Computed values

Al2BN4Sc [#6] | DFT (LDA) | calculated VBM–CBM gap 3.16 eV
orthorhombic silicon diselenide, 0.5 GPa | r2SCAN0 | calculated VBM–CBM gap 3.48 eV; vs lab value: SiSe2 (phase not stated) at ambient pressure: band gap 2.4 eV
GeInTe3 [#162] | HSE06+D3(BJ) | calculated VBM–CBM gap 0.83 eV
C2Lu4SSe [#187], lattice fixed to that of Sc4C2SSe | DFT (r2SCAN) | calculated VBM–CBM gap 0.00 eV
orthorhombic copper germanate, +1% biaxial strain parallel to (001) | HSE03 (remark: not the ground state) | calculated VBM–CBM gap 3.05 eV; vs lab value: unstrained CuGeO3 (orthorhombic chain germanate, Pmma): band gap 3.5 eV (optical absorption)
Al3AsP2 [#119], +1% biaxial strain parallel to (110) | HSE06@PBE | calculated VBM–CBM gap 2.05 eV
hafnium orthosilicate [#141], +1% biaxial strain parallel to (110) | DFT-PBEsol | calculated VBM–CBM gap 5.29 eV; vs lab value: unstrained HfSiO4 (amorphous): band gap 6.0 eV
NaScSe2 [#160], lattice fixed to that of ScAgSe2 | MS2 | calculated VBM–CBM gap 1.96 eV